PET-MAD-S 1.6 (machine-learned potential) gives TaNb2VN4 (No. 25) (external pressure of 6 GPa) a mean atomic volume of 10.1 Å³/atom. DD-RSH-CAM gives Zr2PtS6 (No. 164) a theoretical band gap E_g of 1.21 eV. LAK predicts that NiAg2CuIn2 (P3m1) has an average DOS within approximately ±0.2 eV of the Fermi level of 0.306 states/eV per atom. HSE06 hybrid DFT predicts that TiNi5 (No. 12) (remark: doubtful: it includes the strain energy of another functional's geometry) has a total-energy difference E − E_Cmmm of 14.69 meV/atom. HSE03 gives HfMn2Zn3 (No. 123) a mean atomic volume of 16.4 Å³/atom. PBEsol+DMFT gives MoCu3S4 (P-43m) a largest persistent d-electron local moment in the paramagnet of 0.660 Bohr magnetons, a largest instantaneous d-electron local moment of 1.807 Bohr magnetons and a m*/m_band of 1.389. rev-vdW-DF2 predicts that PbCdSe2 (No. 59) (constrained to the PbZnSe2 lattice) (remark: doubtful: the gap is so narrow that the bands may be crossed or inverted) has a theoretical lowest direct bandgap of 0.564 eV. r2SCAN meta-GGA predicts that LaAu2Hg2 (No. 139) has a formation enthalpy of -0.51 eV atom⁻¹. HSE06 hybrid DFT predicts that ordered GaSb0.5As0.5 (No. 65) (remark: doubtful: a label or description may not fit the structure that was computed) has a theoretical band gap E_g of 0.74 eV. As measured, GaSb0.5As0.5 (alloy, F-43m) has a band gap of 0.81 eV. r2SCAN meta-GGA gives VS2H (R3m) an orientationally averaged effective hole mass (harmonic average) of 2.365 mₑ. TASK gives Li2TlAsS4 (No. 121) (ε_biax = +1.5% in the (100) plane) (remark: doubtful) an orientationally averaged effective hole mass (harmonic average) of 0.612 mₑ. BLYP predicts that NaZrPO5 (C2/c) (remark: doubtful) has an orientationally averaged effective hole mass (harmonic average) of 0.879 mₑ. GGA-PBEsol gives La2CoPtO6 (P21/c) (spins ferromagnetic) a largest on-site spin moment of 2.382 Bohr magnetons. Experiment gives La2CoPtO6 (monoclinic double perovskite, P21/c) an ordered moment of 2.8 μB (for Co, 12 K, neutron powder diffraction). GGA-PBEsol predicts that magnesium monoxide has a compression modulus of 158 GPa. Measurements on it find a bulk modulus of 160.3 GPa (periclase). r2SCAN meta-GGA predicts that SrHg2Sn2 (P21/m) has a theoretical band gap E_g of 0.00 eV. PBE0 predicts that InGa3PSb3 (No. 38) (ε_biax = -3% in the (100) plane) (remark: doubtful) has an Im(ñ) at 589 nm of 0.154. GGA-PBEsol gives Mo3Al3Co2 (Pmm2) a mean atomic volume of 13.8 Å³/atom. M08-HX gives H4NI (P4/nmm) a theoretical band gap E_g of 6.80 eV. r2SCAN meta-GGA gives Hf2FeSi (No. 59) a D_calc of 10.80 g/cc, a mean nearest-neighbour distance of 2.568 Å, a lattice constant a of 3.562 Å, a unit-cell parameter b of 3.824 Å, a unit-cell edge length c of 9.956 Å and a min. NN distance for Fe of 2.437 Å. DD-RSH-CAM gives MgGa2SnN4 (No. 25) (uniaxial strain ∥ [010]: -2.4%) a theoretical lowest direct bandgap of 1.941 eV. PET-OMat-S (machine-learned potential) predicts that Ti6CrSb2 (No. 38) has a formation enthalpy of -0.31 eV atom⁻¹. GGA-PBEsol predicts that Nb6NiPt (No. 200) has an average DOS within approximately ±0.2 eV of the Fermi level of 1.146 states/eV per atom, a VRH shear modulus G of 87.44 GPa, a Young's modulus (Voigt–Reuss–Hill average) of 230.4 GPa, a c11 of 394.1 GPa, a c12 of 118.2 GPa and a c44 of 63.90 GPa. r2SCAN meta-GGA predicts that K2BaIrO5 (No. 71) (external pressure of 4 GPa) has a longest Ir bond length in the first coordination shell of 1.940 Å and a volume strain ε_V of -4.510 %. GGA-PBEsol gives SrVO3 (No. 11) a VRH shear modulus G of 39.62 GPa, a Young's modulus (Voigt–Reuss–Hill average) of 102.5 GPa, a largest on-site spin moment of 0.769 Bohr magnetons, a Poisson's ratio (Hill) of 0.294, a longitudinal wave speed c_L in a polycrystal of 5.710 km s⁻¹ and a polycrystalline transverse sound velocity of 3.086 km s⁻¹. Measurements on SrVO3 (Pm-3m) find a shear modulus of 90 GPa and a Young's modulus of 224 GPa.